{"formula": "GaN₅O₁₄", "sg": "I4̄, #82", "case": "(001) plane strained biaxially by +1.5%", "xc": "HSE06@PBE", "calculated band gap [eV]": 3.87}
{"formula": "SnCO₄", "sg": "I4̄, #82", "case": "(001) plane strained biaxially by -2.4%", "xc": "GW (G₀W₀@PBE)", "calculated band gap [eV]": 4.63}
{"formula": "alpha-alane (aluminium hydride)", "case": "uniaxial strain ε = +2% along [0001]", "xc": "GW (G₀W₀@PBE)", "calculated band gap [eV]": 4.06, "experiment": "unstrained AlH3 (R-3c): optical gap = 3.72 eV (powder, UV-vis diffuse reflectance absorption edge)"}
{"formula": "CuCo₂AlO₄", "sg": "C2/m, #12", "xc": "TPSS", "calculated band gap [eV]": 0.00}
{"formula": "Li₂BiNbO₆", "sg": "R3, #146", "xc": "PBE0@PBE", "calculated band gap [eV]": 3.79}
{"formula": "GeSiO₄", "sg": "Pc, #7", "case": "uniaxial strain ε = +0.5% along [010]", "xc": "GGA-PBE", "calculated band gap [eV]": 4.19}
{"formula": "InGa₃TeSe₃", "sg": "P3m1, #156", "case": "(0001) plane strained biaxially by +3%", "xc": "HSE", "remark": "doubtful: the gap is so narrow that the bands may be crossed or inverted", "calculated band gap [eV]": 0.14}
{"formula": "SnGeSi", "sg": "P3̄m1, #164", "xc": "rSCAN", "calculated band gap [eV]": 0.00}
{"formula": "B₂CS", "sg": "R3m, #160", "xc": "HSE06@PBE", "calculated band gap [eV]": 1.84}
{"formula": "h-ScN", "sg": "P63/mmc", "xc": "PBEsol0", "calculated band gap [eV]": 2.09, "experiment": "ScN (rock salt, Fm-3m): band gap = 1.2 eV (ARPES)"}
{"formula": "tetragonal hafnium dioxide", "xc": "HSE06@PBE", "calculated band gap [eV]": 6.45, "experiment": "HfO2 (monoclinic, P21/c): band gap = 5.7 eV"}
{"formula": "Si₂GeO₆", "sg": "C222, #21", "case": "-2.4% (001) biaxial strain, out-of-plane dimension fixed", "xc": "HSE06@PBE", "calculated band gap [eV]": 6.61}
{"formula": "CdMn₂ZnTe₄", "sg": "Pm, #6", "xc": "HSE", "calculated band gap [eV]": 1.52}
{"formula": "cubic Laves phase CaNi₂", "xc": "GGA-PBEsol", "calculated band gap [eV]": 0.00, "experiment": "band gap = 0 eV (a metal, no gap)"}
{"formula": "10H-SiC", "sg": "P3m1", "xc": "HSE06@PBE", "calculated band gap [eV]": 2.96, "experiment": "SiC (4H, P63mc): band gap = 3.26 eV (indirect)"}
{"formula": "SrV2As2", "sg": "P-3m1", "xc": "HSE", "calculated band gap [eV]": 0.00}